DFT results

| Formula | Symmetry | Method | Result | experimental value |
|---|---|---|---|---|
| CuGePS | #160 | Boltzmann equation in r²SCAN | fraction of the phonon thermal conductivity carried by interband tunneling at 300 K (r2SCAN BTE) 0.00 %; mean phonon Γ/ω at 300 K (r2SCAN BTE) 1.20 % | - |
| Cd4SSe3 | #160 | Boltzmann equation in r²SCAN | fraction of the phonon thermal conductivity carried by interband tunneling at 300 K (r2SCAN BTE) 2.00 %; ratio of κL in the most conductive direction to that in the least conductive at 300 K (Boltzmann transport, r²SCAN) 1.01; lattice thermal conductivity along the least conductive direction at 300 K (BTE, r2SCAN) 6.02 W/m-K; mean phonon Γ/ω at 300 K (r2SCAN BTE) 2.40 %; r2SCAN direction-averaged lattice thermal conductivity κL at 300 K 6.05 W/m-K | - |
| chalcopyrite CdSiAs2 | I-42d | Boltzmann equation in r²SCAN | fraction of the phonon thermal conductivity carried by interband tunneling at 300 K (r2SCAN BTE) 1.53 %; ratio of κL in the most conductive direction to that in the least conductive at 300 K (Boltzmann transport, r²SCAN) 1.12; lattice thermal conductivity along the least conductive direction at 300 K (BTE, r2SCAN) 7.08 W/m-K; mean phonon Γ/ω at 300 K (r2SCAN BTE) 0.99 %; lattice thermal conductivity (κxx + κyy + κzz)/3 at 300 K (r2SCAN, BTE) 7.65 W/m-K | - |
| Al2O6Sr3 | #139 | Boltzmann equation in r²SCAN | fraction of the phonon thermal conductivity carried by interband tunneling at 300 K (r2SCAN BTE) 5.47 %; ratio of κL in the most conductive direction to that in the least conductive at 300 K (Boltzmann transport, r²SCAN) 1.62; lattice thermal conductivity along the least conductive direction at 300 K (BTE, r2SCAN) 6.32 W/m-K; mean phonon Γ/ω (r2SCAN, 300 K) 1.8 %; r2SCAN direction-averaged lattice thermal conductivity κL at 300 K 8.93 W/m-K | - |
| ZnAlSbTe | R3m | Boltzmann equation in r²SCAN | fraction of the phonon thermal conductivity carried by interband tunneling at 300 K (r2SCAN BTE) 0.26 %; ratio of κL in the most conductive direction to that in the least conductive at 300 K (Boltzmann transport, r²SCAN) 1.11; lattice thermal conductivity along the least conductive direction at 300 K (BTE, r2SCAN) 14.43 W/m-K; mean phonon Γ/ω (r2SCAN, 300 K) 0.7 %; lattice thermal conductivity (κxx + κyy + κzz)/3 at 300 K (r2SCAN, BTE) 15.51 W/m-K | - |
| BGO (Bi4Ge3O12) | - | Boltzmann equation in r²SCAN | fraction of the phonon thermal conductivity carried by interband tunneling at 300 K (r2SCAN BTE) 22.00 %; ratio of κL in the most conductive direction to that in the least conductive at 300 K (Boltzmann transport, r²SCAN) 1.00; lattice thermal conductivity along the least conductive direction at 300 K (BTE, r2SCAN) 1.93 W/m-K; mean phonon Γ/ω at 300 K (r2SCAN BTE) 2.85 %; r2SCAN direction-averaged lattice thermal conductivity κL at 300 K 1.93 W/m-K | thermal conductivity = 2.59 W/(m K) (eulytine, single crystal, 300 K) |
| Cu2In2S3Te | #5 | Boltzmann equation in r²SCAN+rVV10 | fraction of the phonon thermal conductivity carried by interband tunneling at 300 K (r2SCAN BTE) 1.42 %; ratio of κL in the most conductive direction to that in the least conductive at 300 K (Boltzmann transport, r²SCAN) 1.11; lattice thermal conductivity along the least conductive direction at 300 K (BTE, r2SCAN) 6.18 W/m-K; mean phonon Γ/ω at 300 K (r2SCAN BTE) 2.19 %; average lattice thermal conductivity at 300 K (r2SCAN+rVV10) 6.42 W/m-K | - |
| cubic BaSnO3 | Pm-3m | Boltzmann equation in r²SCAN+rVV10 | fraction of the phonon thermal conductivity carried by interband tunneling at 300 K (r2SCAN BTE) 3.38 %; ratio of κL in the most conductive direction to that in the least conductive at 300 K (Boltzmann transport, r²SCAN) 1.00; lattice thermal conductivity along the least conductive direction at 300 K (BTE, r2SCAN) 9.09 W/m-K; mean phonon Γ/ω at 300 K (r2SCAN BTE) 2.16 %; lattice thermal conductivity (κxx + κyy + κzz)/3 at 300 K (r2SCAN, BTE) 9.09 W/m-K | thermal conductivity = 13.2 W/(m K) (single crystal, 300 K, 3-omega) |